AM05 run on GeSi₃C₃Sn (P3m1, #156), (0001) biaxial strain, ε = +3% finished: density of states within about 0.2 eV of the Fermi energy = 0.110 states/eV per atom
DFT (PBE) run on SmO (Fm-3m), at 12 GPa finished: density of states within about 0.2 eV of the Fermi energy = 3.175 states/eV per atom, mean magnitude of the group velocity on the Fermi surface = 0.664 10⁵ m/s, electron spin polarization in an energy window around EF = 94.90 %, largest atomic spin magnetic moment = 5.454 Bohr magnetons
DFT-LDA run on AuFe (R3̄m, #166), at the lattice parameters of NiFe finished: density of states within about 0.2 eV of the Fermi energy = 0.853 states/eV per atom, mean magnitude of the group velocity on the Fermi surface = 4.047 10⁵ m/s, electron spin polarization in an energy window around EF = -18.94 %, largest atomic spin magnetic moment = 1.903 Bohr magnetons [experiment: AuFe (P4/mmm): ordered moment 2.5 μB (film, for Fe)]
DFT (PBEsol) run on MgTiPBr (Pmm2, #25) finished: density of states within about 0.2 eV of the Fermi energy = 0.780 states/eV per atom, mean magnitude of the group velocity on the Fermi surface = 1.410 10⁵ m/s, electron spin polarization in an energy window around EF = 73.84 %, largest atomic spin magnetic moment = 1.340 Bohr magnetons